With PET-OMat-S (machine-learned potential), we obtain for ordered Al$_{0.25}$Ga$_{0.75}$Sb$_{0.75}$P$_{0.25}$ (No. 160) a longitudinal speed of sound in a polycrystal of 4.390 km/s, a transverse speed of sound in a polycrystal of 2.545 km/s and an elastic Debye temperature of 278.2 K.
With r2SCAN+SOC, we obtain for IrAl (P4/mmm) a formation energy of -1.01 eV per atom. When IrAl (Pm-3m) is measured, the formation enthalpy is -185 kJ/mol (give or take 0.018, by direct synthesis calorimetry).
Calculations on Ta2C (R-3m) (on the lattice of Zr2C) with hybrid DFT (HSE06) yield a density of states within about 0.2 eV of the Fermi level of 0.391 states/eV per atom and a mean Fermi velocity of 3.288 10⁵ m/s.
With DFT (r2SCAN), we obtain for Y$_{2}$Se$_{3}$ (No. 167) a lowest optical phonon at the zone centre (negative if imaginary) of 64.83 cm⁻¹, a mean electronic relative permittivity of 6.328, a long-wavelength refractive index (mean over directions) of 2.515 and a birefringence (extraordinary less ordinary index) of -0.002.